AuCa2O2Cl (R-3m, no. 166), start: r²SCAN by G0W0@r2SCAN -> lowest direct Eg^QP (G0W0 from r2SCAN) 4.91 eV, minimum direct gap minus fundamental gap from G0W0 on top of r2SCAN 0.02 eV
SiAsS (Pnna), start: r²SCAN by G0W0@r2SCAN -> lowest direct Eg^QP (G0W0 from r2SCAN) 3.65 eV, minimum direct gap minus fundamental gap from G0W0 on top of r2SCAN 0.23 eV
monoclinic lanthanum tantalate by G0W0@r2SCAN -> lowest direct Eg^QP (G0W0 from r2SCAN) 5.61 eV, minimum direct gap minus fundamental gap from G0W0 on top of r2SCAN 0.13 eV
CdSiAs2 (cadmium silicon arsenide) (Pna2_1, no. 33), start: r²SCAN by G0W0@r2SCAN -> lowest direct Eg^QP (G0W0 from r2SCAN) 1.63 eV, minimum direct gap minus fundamental gap from G0W0 on top of r2SCAN 0.00 eV [experimental value: CdSiAs2 (chalcopyrite, I-42d): band gap 1.55 eV (at Γ)]
BeSi4O9 (P-1, no. 2), start: r²SCAN by G0W0@r2SCAN -> lowest direct Eg^QP (G0W0 from r2SCAN) 9.70 eV, minimum direct gap minus fundamental gap from G0W0 on top of r2SCAN 0.17 eV
tetragonal yttrium tantalate (I4_1/a, no. 88) by G0W0@r2SCAN -> lowest direct Eg^QP (G0W0 from r2SCAN) 7.01 eV, minimum direct gap minus fundamental gap from G0W0 on top of r2SCAN 0.28 eV [experimental value: YTaO4 (C2/c): optical gap 5.0 eV (single crystal, absorption edge from Tauc plots of polarized transmittance)]
Ir2CdSe4 (Fd-3m, no. 227), start: r²SCAN by G0W0@r2SCAN -> lowest direct Eg^QP (G0W0 from r2SCAN) 1.53 eV, minimum direct gap minus fundamental gap from G0W0 on top of r2SCAN 0.08 eV
TiTl2O5 (Pnma, no. 62), start: r²SCAN by G0W0@r2SCAN -> lowest direct Eg^QP (G0W0 from r2SCAN) 1.78 eV, minimum direct gap minus fundamental gap from G0W0 on top of r2SCAN 0.00 eV